Calculated properties

| Formula | Space group | Case | Method | Remark | Result | experimental value |
|---|---|---|---|---|---|---|
| TaMo | Cmmm | Fe substituting for Mo, 25% Fe | PBE | doubtful | largest atomic spin magnetic moment 1.556 Bohr magnetons | - |
| ordered Mg0.2Zn0.8S | Imm2 | (100) surface, 7.6 Å film | r²SCAN | - | ionization potential (IP) 6.4 eV | - |
| ordered Ba0.5Sr0.5TiO3 | Pm | vanadium-on-titanium substitution (site 2 of 2), 25% V | revPBE | doubtful: the moment doesn't fit the electron count, so bands are partly filled on this k-mesh | cell spin magnetic moment 0.880 Bohr magnetons; largest atomic spin magnetic moment 0.636 Bohr magnetons | - |
| ordered Sr0.5Ca0.5Cd2Sb2 | P-3m1 | - | PET-MAD-S 1.6 (machine-learned potential) | - | E_form -0.6 eV/atom | - |
| ordered PtGe0.5Si0.5 | - | (100)-cut slab, about 8 Å thick ({110} on the underlying tetragonal axes), with Ta for the outermost Ge | PBE | - | E_vac − EF 4.7 eV | - |
| NaAuF4 | I4/mcm | - | PBE0 | - | computed E_LUMO − E_HOMO 4.699 eV | - |
| CoMnLi2As2 | P-4m2 | - | PBE | doubtful | DOS near EF (about ±0.2 eV) 0.599 states/eV per atom; spin polarization near the Fermi level -10.71 %; largest atomic spin magnetic moment 2.386 Bohr magnetons | - |
| ordered In0.5Ga0.5P0.75As0.25 | R3m | Ge_In center (next to 4 P), 1 in 8 | PBE | doubtful: it includes the strain energy of another functional's geometry | substitution energy E_sub 0.8 eV | - |
| niobium monophosphide | I4_1md | - | r²SCAN | - | lattice parameter along the a axis 3.336 Å; cell parameter along the c axis 11.46 Å | a = 3.325, c = 11.38 Å (NbP type, room-temperature phase) |
| α-germanium(II) selenide | Pnma | Ge_Se^{0} center, 32-atom cell | r2SCAN+rVV10 | - | computed largest Eg near the Fermi energy 0.313 eV; computed E_LUMO − E_HOMO 0.241 eV | undoped GeSe (Pnma): band gap = 1.0 eV (single crystal, optical absorption) |
| rock-salt SrTe | Fm-3m | (110) surface, 4.8 Å film | PBE | - | electron affinity 2.4 eV | SrTe (Fm-3m): electron affinity = 2.4 eV (temperature dependence of conductivity and thermionic emission) |
| ordered W0.25Mo0.75Te2 | Pm | Sb_Te center (site 1 of 8), 1 in 16 | r²SCAN | - | DOS near EF (about ±0.4 eV) 0.301 states/eV per atom | - |